With PET-OMAD-S (machine-learned potential), we obtain for Ba2Hf2P3Cl3 (space group P-6m2) (-3% biaxial strain in the (0001) plane) a volume of 23 Å³ per atom.
Calculations on hexagonal TiIn2Bi2As (space group P-6m2, #187) (1 GPa) with LDA yield a volume of 31 Å³ per atom.
Calculations on monoclinic bismuth bromide (space group P21/c, #14) with r²SCAN+rVV10 yield a volume of 35 Å³ per atom. When it is measured, the volume is 33.01 Å³/atom (diffraction).
With PBE, we obtain for tetragonal Ge3Si (space group P-4m2, #115) a volume of 23 Å³ per atom.
Calculations on AgCaLaTeO6 (space group F-43m) with r2SCAN yield a volume of 14 Å³ per atom.
With MS2, we obtain for tetragonal YInN2 (space group P4/mmm, #123) (3 GPa) a volume of 13 Å³ per atom.
With PET-MAD-S 1.6 (machine-learned potential), we obtain for Ge4SSe3 (space group Pmmm) a volume of 22 Å³ per atom.
Calculations on rhombohedral PbSnBr6 (space group R3, #146) with PET-OMat-S+D3(BJ) (machine-learned potential) yield a volume of 34 Å³ per atom.
With PBE, we obtain for trigonal Mg8S4Se3Te (space group P3m1, #156) ((0001)-plane biaxial strain: +2.25%) a volume of 26 Å³ per atom.
With r²SCAN+rVV10, we obtain for tetragonal CdSnO2 (space group P4/nmm, #129) (1 GPa) a volume of 15 Å³ per atom.
With r2SCAN, we obtain for 4H-germanium ((0001)-plane biaxial strain: -1%) a volume of 22 Å³ per atom. When unstrained Ge (Fd-3m) is measured, the volume is 22.64 Å³/atom (298 K, diffraction).
Calculations on Fe4Ni3 (space group Immm) with PBEsol yield a volume of 11 Å³ per atom.
With PBE, we obtain for tetragonal K2TaNbO6 (space group P4/mmm, #123) (uniaxially strained by +1.2% along [001]) a volume of 13 Å³ per atom.
Calculations on hexagonal dinickel germanide (space group P63/mmc, #194) with SevenNet-0 (machine-learned potential) yield a volume of 12 Å³ per atom.
Calculations on LiAgSe (space group P4/nmm) (+1% biaxial strain in the (001) plane) with MACE-MPA-0 (machine-learned potential) yield a volume of 19 Å³ per atom.
Calculations on trigonal SiGe (space group P3m1, #156) with MACE-MPA-0 (machine-learned potential) yield a volume of 22 Å³ per atom.
Calculations on monoclinic In2Ga2AlAs5 (space group Cm, #8) (uniaxially strained by +1.5% along [001]) with GFN1-xTB (tight binding) yield a volume of 24 Å³ per atom.
Calculations on monoclinic MnPTe3 (space group C2/m, #12) with rev-vdW-DF2 yield a volume of 27 Å³ per atom.
Calculations on cubic tin nitride (space group I-43d, #220) with MACE-MPA-0 (machine-learned potential) yield a volume of 15 Å³ per atom.
With PBE, we obtain for tetragonal Sr3Hf2ZrO9 (space group P4/mmm, #123) a volume of 14 Å³ per atom.
Calculations on trigonal Cr5NiTe6 (space group P-3m1, #164) with PBE yield a volume of 22 Å³ per atom.
With PET-OMAD-S (machine-learned potential), we obtain for monoclinic MgZnO2 (space group Cm, #8) (uniaxially strained by -1.5% along [100]) a volume of 12 Å³ per atom.
With PET-OMat-S (machine-learned potential), we obtain for orthorhombic Au4In3Sn (space group Pmm2, #25) ((010)-plane biaxial strain: -3%) a volume of 22 Å³ per atom.
With Stillinger-Weber (force field), we obtain for trigonal Cd5HgS2Se4 (space group P3m1, #156) a volume of 27 Å³ per atom.